Simulation summary

According to r²SCAN+D3(BJ), alpha-N (Pa-3) (+2.25% shear, axes [001] and [110]) has a calculated band gap of 7.81 eV. Experimentally, N2 (Pa-3) has an optical gap of 8.5 eV (film, 6 K, VUV absorption).
At the r²SCAN+rVV10 level, C5 Ge1 Si5 Sn1 (Pmm2) shows a density of states N(E) averaged over approximately E<sub>F</sub> ± 0.4 eV of 0.120 states/eV per atom.
According to DFT-r2SCAN, ScFe4Ga (F-43m) (spins parallel) has a density of states N(E) averaged over approximately E<sub>F</sub> ± 0.2 eV of 0.896 states/eV per atom, a spin polarization near E<sub>F</sub> of -42.56 % and a maximum site-projected spin moment of 2.538 μ_B.
At the rev-vdW-DF2 level, Ca<sub>2</sub>CN<sub>2</sub>H<sub>2</sub> (P-3m1) shows a compression modulus of 59 GPa.
According to DFT-r2SCAN, InAlPAs (R3m) has a calculated minimum vertical band gap of 1.249 eV.
At the DFT (LDA) level, Hf3 Te2 (I4/mmm) (+0.75% [100] uniaxial strain) shows a calculated band gap of 0.00 eV.
According to rSCAN, Pt2 Si1 (I4/mmm) ([110] axis strained by +2%, remaining dimensions unchanged) has a density of states N(E) averaged over approximately E<sub>F</sub> ± 0.2 eV of 0.265 states/eV per atom and an average band velocity magnitude at E<sub>F</sub> of 10.16 10⁵ m/s.
At the DFT-HSE06 level, ordered Cd<sub>0.875</sub>Mg<sub>0.125</sub>S<sub>0.75</sub>Se<sub>0.25</sub> (P3m1) shows a cell volume per atom of 26.0 Å³/atom.
According to DFT-r2SCAN, Ir3 Si1 (I4/mcm) (biaxial ε<sub>∥</sub> = +4.5%, (001) plane) has a cell volume per atom of 14.4 Å³/atom.
At the DFT-r2SCAN level, Ta5VPd2 (P-4m2) shows a density of states N(E) averaged over approximately E<sub>F</sub> ± 0.2 eV of 0.835 states/eV per atom, a spin polarization near E<sub>F</sub> of 29.56 % and a maximum site-projected spin moment of 1.239 μ_B.
According to DD-r²SCANH, chalcopyrite CuAlSe2 (I-42d) has a calculated band gap of 2.36 eV. Experimentally, it has a band gap of 2.65 eV (chalcopyrite, 110 K, direct).
According to DFT-r2SCAN, Ag2 Co1 Y8 (C2/m) (-0.75% [001] uniaxial strain) has a lattice parameter a of 17.49 Å, a b lattice parameter of 5.252 Å, a lattice constant c of 6.728 Å, a volumetric mass density of 5.559 g/cm^3, an avg. NN distance r<sub>NN</sub> of 2.855 Å and a shortest bond length from Ag to its first coordination sphere of 2.866 Å.
At the DFT-PBEsol level, Mn5 Sc4 W1 (P4/mmm) shows a lowest q = 0 optical phonon frequency ν<sub>opt</sub> (minus sign if imaginary) of 55.93 1/cm.
At the DD-r²SCANH level, C<sub>2</sub>H<sub>6</sub>Zn (P2<sub>1</sub>/c) shows a calculated band gap of 7.10 eV.
At the PET-OMat-S (machine-learned potential) level, Co5 Pd4 (I4/mmm) shows a formation energy from the elements of 0.02 eV per atom.
At the MACE-MPA-0 (machine-learned potential) level, V8CrFe3 (C2/m) shows a G<sub>Hill</sub> of 68.01 GPa, a polycrystalline Young's modulus (Hill) of 179.9 GPa, a Hill-averaged Poisson ratio of 0.323, an isotropic aggregate V<sub>P</sub> of 6.135 km/s, a transverse sound velocity v<sub>t</sub> of the polycrystalline aggregate of 3.137 km/s and a Debye temperature (elastic) of 450.2 K.
At the DFT-r2SCAN level, AgMn2GaSe4 (I-42m) (remark: not the ground state) shows a m<sub>h</sub>* (harmonic average over directions) of 0.257 mₑ and a maximum site-projected spin moment of 4.424 μ_B.
According to MACE-MPA-0 (machine-learned potential), MnBi2FeO6 (R-3) (remark: without LO-TO splitting) has a highest optical phonon frequency at Γ of 528 1/cm.
According to DFT-PBEsol, Hf2 Mn1 Sn2 Zr4 (Amm2) has a density of states N(E) averaged over approximately E<sub>F</sub> ± 0.2 eV of 1.009 states/eV per atom, a G<sub>Hill</sub> of 50.50 GPa, a polycrystalline Young's modulus (Hill) of 132.4 GPa, a Hill-averaged Poisson ratio of 0.311, an isotropic aggregate V<sub>P</sub> of 4.497 km/s and a transverse sound velocity v<sub>t</sub> of the polycrystalline aggregate of 2.356 km/s.
According to DFT-r2SCAN, Al1 Ge1 Ni1 (F-43m) has a density of states N(E) averaged over approximately E<sub>F</sub> ± 0.2 eV of 0.329 states/eV per atom, an average band velocity magnitude at E<sub>F</sub> of 9.194 10⁵ m/s, a G<sub>Hill</sub> of 61.32 GPa, a polycrystalline Young's modulus (Hill) of 159.8 GPa, an elastic tensor component C<sub>11</sub> of 200.6 GPa and an elastic tensor component C<sub>12</sub> of 102.8 GPa.
At the DFT-r2SCAN level, ordered In<sub>0.625</sub>Al<sub>0.125</sub>Ga<sub>0.25</sub>P<sub>0.125</sub>As<sub>0.875</sub> (Pm) (biaxial ε<sub>∥</sub> = -4.5%, (100) plane) shows an elastic strain energy of 44.41 meV per atom and an avg. in-plane stress (+ = tension) of -6.167 GPa.
At the DFT-PBEsol level, Al2 C2 Hf3 Ta1 (P3m1) shows a cell volume per atom of 15.7 Å³/atom.
At the DFT-HSE06 level, Cl6 Cs1 I1 (R-3) shows a formation energy from the elements of -0.63 eV per atom.
At the SevenNet-l3i5 (machine-learned potential) level, Ir1 La1 Pt1 Si2 (P4/nmm) (remark: without LO-TO splitting) shows a highest optical phonon frequency at Γ of 355 1/cm.